Formula & Symmetry & System & Theory & Result & measured \\
\hline
IrCuAl₂ & No. 67 & +2.4% isotropic strain within the (010) plane & PBEsol & cell parameter a 5.188 angstrom; length of lattice vector b 7.931 angstrom; c-axis length 5.326 angstrom; density ρ 9.389 g/cm³; ⟨d_NN⟩ 2.552 angstrom; min. Ir–1NN distance 2.562 angstrom & IrCuAl2 (Cmme): a = 5.065 Å (X-ray powder diffraction, on the paper's own axes) \\
Tm3Co6Hg2 & Im-3m & - & PBE & cell parameter a 9.111 angstrom & - \\
CdZnGa₄O₈ & No. 12 & +1% isotropic strain within the (001) plane & PBE & cell parameter a 10.52 angstrom; length of lattice vector b 6.212 angstrom; c-axis length 5.985 angstrom; density ρ 6.041 g/cm³; ⟨d_NN⟩ 1.969 angstrom; min. Zn–1NN distance 2.121 angstrom & - \\
GaBNSb & No. 25 & at 6 GPa & rev-vdW-DF2 & cell parameter a 2.670 angstrom; length of lattice vector b 3.004 angstrom; c-axis length 7.482 angstrom; density ρ 5.987 g/cm³; ⟨d_NN⟩ 1.909 angstrom; min. Sb–1NN distance 2.530 angstrom & - \\
NdZn₂Si₂ & No. 139 & at 4 GPa & PBEsol & cell parameter a 4.006 angstrom; c-axis length 10.33 angstrom; density ρ 6.635 g/cm³; ⟨d_NN⟩ 2.522 angstrom; min. Zn–1NN distance 2.457 angstrom; longest Zn bond length in the first coordination shell 2.457 angstrom & - \\
ScGaAl2N4 & Pm & +2.25% uniaxial strain along [010] & PBEsol & cell parameter a 5.066 angstrom; length of lattice vector b 3.295 angstrom; c-axis length 5.593 angstrom; density ρ 3.997 g/cm³; ⟨d_NN⟩ 1.920 angstrom; min. Sc–1NN distance 2.028 angstrom & - \\
ZrTiO₄ & No. 166 & at 1.5 GPa & PBEsol & cell parameter a 3.507 angstrom; c-axis length 16.76 angstrom; density ρ 5.667 g/cm³; ⟨d_NN⟩ 2.083 angstrom; min. Zr–1NN distance 2.162 angstrom; longest Zr bond length in the first coordination shell 2.181 angstrom & ZrTiO4 (orthorhombic, Pbcn) at ambient pressure: density 5.15 g/cm³ (theoretical density from unit cell) \\
Eu2CrGa8 & P4/mmm & - & PBE+U & cell parameter a 4.452 angstrom; c-axis length 11.48 angstrom & - \\
EuLaAu₇ & No. 166 & - & PBE+U & cell parameter a 5.784 angstrom; c-axis length 41.33 angstrom & - \\
Cu₂In₂S₃Se & No. 5 & uniaxial [010] strain of -0.5% & PBEsol & cell parameter a 12.50 angstrom; length of lattice vector b 5.524 angstrom; c-axis length 5.558 angstrom; density ρ 5.133 g/cm³; ⟨d_NN⟩ 2.344 angstrom; min. In–1NN distance 2.492 angstrom & - \\
DyFeCo₄ & No. 187 & -1% isotropic strain within the (0001) plane & PBEsol & cell parameter a 4.774 angstrom; c-axis length 3.931 angstrom; density ρ 9.716 g/cm³; ⟨d_NN⟩ 2.445 angstrom; min. Co–1NN distance 2.372 angstrom; longest Co bond length in the first coordination shell 2.406 angstrom & - \\
Ca₂Pd₂Ge & No. 43 & +1% isotropic strain within the (100) plane & PBEsol & cell parameter a 9.755 angstrom; length of lattice vector b 15.53 angstrom; c-axis length 5.602 angstrom; density ρ 5.722 g/cm³; ⟨d_NN⟩ 2.703 angstrom; min. Ge–1NN distance 2.485 angstrom & - \\
Hf₂CN & No. 12 & uniaxial [100] strain of -3% & PBEsol & cell parameter a 10.36 angstrom; length of lattice vector b 3.248 angstrom; c-axis length 9.125 angstrom; density ρ 13.65 g/cm³; ⟨d_NN⟩ 2.237 angstrom; min. C–1NN distance 2.215 angstrom & - \\
HfSnS₄ & - & 2D form, uniaxial strain of +4.5% parallel to the shortest primitive vector & PBEsol & cell parameter a 3.775 angstrom; length of lattice vector b 6.268 angstrom; ⟨d_NN⟩ 2.564 angstrom; geometric thickness (center to center of the outermost atoms) 2.883 angstrom; min. S–1NN distance 2.557 angstrom; longest S bond length in the first coordination shell 2.586 angstrom & - \\
W₄Se₅Te₃ & No. 156 & - & PBE+D3(BJ) & cell parameter a 3.360 angstrom; c-axis length 26.30 angstrom; density ρ 9.771 g/cm³; ⟨d_NN⟩ 2.588 angstrom; min. W–1NN distance 2.543 angstrom; longest W bond length in the first coordination shell 2.713 angstrom & - \\
Ni₂GeSi & No. 31 & - & PBEsol & cell parameter a 3.393 angstrom; length of lattice vector b 5.234 angstrom; c-axis length 5.614 angstrom; density ρ 7.265 g/cm³; ⟨d_NN⟩ 2.295 angstrom; min. Ni–1NN distance 2.256 angstrom & - \\